With DFT-r2SCAN, we obtain for RhMn (R-3m) (remark: not the ground state; doubtful) a cell volume per atom of 12 Å³/atom. Experimentally, RhMn (Pm-3m) has a volume of 14.20 Å³/atom (diffraction).

With DFT-PBEsol, we obtain for PdPtAgIn (I4/mmm) a cell volume per atom of 16 Å³/atom.

Calculations on beta-HfMo2O8 (C2/c) with DFT-PBEsol yield a lowest q = 0 optical phonon frequency ν_opt (minus sign if imaginary) of 63.83 1/cm, a relative permittivity εr (electronic contribution, averaged over directions) of 4.860 and a zero-frequency electronic refractive index (directional average) of 2.204.

With DFT-HSE06, we obtain for CaLaPdCu (Amm2) an electronic density of states near the Fermi level (within about 0.2 eV) of 0.557 states/eV per atom and a Fermi-surface average of vF of 4.362 10⁵ m/s.

With PBEsol+D4, we obtain for Cu2AuPSe4 (I-42m) a ΔEf of 0.0 eV atom⁻¹.

Calculations on Zn2SiO4-II (at 9 GPa) with DFT-PBEsol (remark: without LO-TO splitting) yield a highest Γ-point phonon frequency of 953 1/cm.

With DFT-PBEsol, we obtain for NbTaSi2P2 (P4mm) a cell volume per atom of 15 Å³/atom.

Calculations on AgCuGa2TeS3 (Cm) with DFT-r2SCAN yield a density ρ of 5.074 g/cm^3, a mean nearest-neighbour (NN) spacing of 2.365 Å, an a of 7.631 Å, a unit-cell edge length b of 7.908 Å, a cell parameter along the c axis of 6.881 Å and a conventional unit cell angle β of 122.6 degrees.

With DFT-r2SCAN, we obtain for AlLa2Si (Amm2) a lowest q = 0 optical phonon frequency ν_opt (minus sign if imaginary) of 89.96 1/cm.

Calculations on AgRhCuSi (F-43m) with DFT-HSE06 yield an elastic constant C44 of 48.30 GPa and a Poisson's ratio from the Hill-averaged bulk and shear moduli of 0.431.

With PET-MAD-S 1.6 (machine-learned potential), we obtain for Mo4W3Nb2 (P-3m1) (-0.5% isotropic strain within the (0001) plane) a lowest q = 0 optical phonon frequency ν_opt (minus sign if imaginary) of 101.0 1/cm.

With r²SCAN50, we obtain for OsTeSe (Pmn21) a computed band-gap energy of 3.4 eV.

Calculations on Mg4IrMn (I422) with AM05 yield a magnetic moment per atom of 0.7 Bohr magnetons per atom.

Calculations on L12 Ni3Mn with r²SCAN+rVV10 yield a magnetic moment per atom of 1.4 Bohr magnetons per atom. Measurements on it find a saturation moment per atom of 1.1 μB (Cu3Au(L1_2) type, ordered, extrapolated to 0 K, highest reported value).

With DFT-r2SCAN, we obtain for CuAlSiO4 (Imma) an electron effective mass m* of 0.39 m_e.

Calculations on Nb2MoTaTi2C6 (C2) (-0.5% isotropic strain within the (001) plane) with DFT-PBEsol yield a lowest q = 0 optical phonon frequency ν_opt (minus sign if imaginary) of 111.2 1/cm.

With DFT-HSE06, we obtain for SnS2 (Fd-3m) (-3.6% [001] uniaxial strain, lateral dimensions fixed) a computed lowest direct bandgap of 2.025 eV, an elastic strain energy of 7.130 meV atom⁻¹ and an axial stress under uniaxial loading (tensile positive) of -2.753 GPa. Experiment gives unstrained SnS2 (CdI2 type (C6), P-3m1) a smallest direct gap of 2.88 eV (direct transition, optical absorption).

Calculations on Ca4Au (Pm-3m) with DFT (LDA) yield a ΔEf of -0.3 eV atom⁻¹.

Calculations on Bi4SnSe7 (P-3m1) with vdW-DF-cx yield a Hill shear modulus of 28.46 GPa, a polycrystalline Young's modulus (Hill) of 71.62 GPa, an elastic constant C11 of 94.63 GPa, an elastic constant C12 of 26.41 GPa and an elastic constant C13 of 35.61 GPa.

Calculations on KMg4As3 (P4/mmm) with PET-MAD-S 1.6+D3(BJ) (machine-learned potential) (remark: doubtful) yield an orientation-averaged phonon thermal conductivity at room temperature of 2.819 W/mK, a lattice thermal conductivity κ⊥ (normal to c) at room temperature of 3.811 W/mK, a κL along the c axis at room temperature of 0.835 W/mK and an average κL at room temperature (isotopically pure) of 2.895 W/mK.

With MS0, we obtain for RuWVTa (P4mm) (-4.5% [110] uniaxial strain, lateral dimensions fixed) an electronic density of states near the Fermi level (within about 0.2 eV) of 0.395 states/eV per atom, a Fermi-surface average of vF of 4.041 10⁵ m/s, an elastic strain energy of 44.89 meV atom⁻¹ and an axial stress under uniaxial loading (tensile positive) of -21.86 GPa.

With HISS+SOC, we obtain for K3FrI4 (Cmmm) a lowest q = 0 optical phonon frequency ν_opt (minus sign if imaginary) of 24.88 1/cm.

Calculations on Ag2GeSeTe2 (Cmc21) with HISS+SOC yield a computed band-gap energy of 0.8 eV.

Calculations on Zr5VAu2 (P-4m2) with BEEF-vdW (remark: not the ground state) yield an electronic density of states near the Fermi level (within about 0.2 eV) of 0.944 states/eV per atom, a degree of spin polarisation around EF of -15.27 % and a largest local magnetic moment (spin contribution) of 1.152 μB.